Computed values

Task: estimate the SevenNet-0 (machine-learned potential) result for pyrite-type MgTe2.
Answer: volume 30 Å³ per atom
Experiment gives MgTe2 (Pa-3) a volume of 28.89 Å³/atom (diffraction).

Q: What does rev-vdW-DF2 give for a 2D sheet of Cl2NiO8 [R-3] (1L nanosheet)?
A: The largest spin moment on one atom is 1.583 μB.

Task: estimate the HSE06@PBE result for willemite-II N4Si3.
Answer: computed band gap 5.5 eV
When N4Si3 (amorphous) is measured, the band gap is 5.0 eV (stoichiometric).

Q: What does GGA-PBEsol give for neutral germanium on the silicon site in GeNi4Si [Pmn2_1] (supercell size: 24 atoms)?
A: The density of states within about 0.4 eV of the Fermi level is 0.441 states/eV per atom.

Q: What does PET-MAD-S 1.6+D3(BJ) (machine-learned potential) give for a 2D sheet of InTe [R3m] (1L nanosheet)?
A: The formation energy is -0.4 eV per atom.

Q: What does r²SCAN give for neutral interstitial copper in NaSbTe2 [R-3m] (supercell size: 28 atoms)?
A: The largest shift of a host atom is 0.286 Å.

Q: What does LDA (VWN) give for Sb substituting for S in Cd3SSe2 [P-3m1] (1 in 4)?
A: The density of states within about 0.4 eV of the Fermi level is 0.270 states/eV per atom.

Task: estimate the PBE+D3(BJ) result for a 2D sheet of BrClOV [Imm2] (2 monolayers).
Answer: density of states within about 0.2 eV of the Fermi level 0.346 states/eV per atom, spin polarisation near the Fermi level 99.96 % and largest spin moment on one atom 1.075 μB

Q: What does optB88-vdW give for a substitutional bismuth impurity at the arsenic site (7-fold site) in As2Zr [Pnma] (1 in every 16 substituted) (remark: doubtful: it includes the strain energy of another functional's geometry)?
A: The substitution energy is 1.4 eV.

Q: What does GGA-PBEsol give for an AuCa3(0 1 0) slab [Pnma] (slab thickness = 9.7 Å)?
A: The work function is 2.7 eV.

Q: What does GGA-PBEsol give for an As2Ga3P(1 0 0) slab [Imm2] (slab thickness = 4.0 Å)?
A: The surface energy is 0.6 J/m².

Q: What does r²SCAN give for a GeSi3(11-20) slab [R3m] (H-passivated thin film, t = 9.7 Å)?
A: The ionization potential is 4.7 eV.

Q: What does r²SCAN give for a substitutional lanthanum impurity at the zirconium site in Mg2O4Zr [Imma] (1 in every 4 substituted)?
A: The net spin moment of the cell is 1 μB and the largest spin moment on one atom is 0.345 μB.

Q: What does LDA give for Si4TaTi [F222]?
A: The lattice constant a is 4.756 Å, the lattice constant b is 8.216 Å, the lattice constant c is 8.519 Å, the density is 6.806 g/cm³, the mean distance to the nearest neighbour is 2.519 Å and the shortest distance between two atoms is 2.502 Å.

Task: estimate the GGA-PBE result for a substitutional niobium impurity at the titanium site (site 2 of 2) in HfO8Ti3 [P-4m2] (with 8.33% niobium).
Answer: lattice constant a 3.869 Å, lattice constant c 9.929 Å, mean distance from the doped site to its 6 nearest neighbours 1.993 Å and change in volume per atom 0.864 %

Task: estimate the HSE result for Ba2S3 [I4_1md].
Answer: computed smallest direct gap 2.632 eV